Task: estimate the revPBE result for a sheet of MoSe2.
Answer: lowest ω_opt(Γ) (< 0 if imaginary) 160.4 cm⁻¹

Q: What does GFN1-xTB (tight binding) give for NbWS3Se (P3m1) (+1% biaxial strain in the (0001) plane)?
A: The average volume per atom is 17.4 Å^3/atom.

Q: What does DFT (PBE) give for monoclinic Sr2TaSnO6 (C2/m, monoclinic)?
A: The avg. NN distance at the Ta site (6 neighbors) is 2.013 Å.

In the lab, Cu3Sn (Pmmn) shows a = 4.32, b = 5.49, c = 4.74 Å (diffraction, on the paper's own axes). In the lab, unstrained Cu3Sn (orthorhombic Cu3Ti type, Pmmn) shows a density of 8.9 g/cm³.
Task: estimate the DFT (PBEsol) result for epsilon-Cu3Sn (Pmmn, orthorhombic) (+2.4% biaxial strain in the (001) plane).
Answer: unit cell dimension a 4.366 Å, unit cell dimension b 5.574 Å, c-axis length 4.624 Å, crystal density 9.130 g cm⁻³, mean NN distance 2.596 Å and minimum distance from Sn to its nearest neighbors 2.683 Å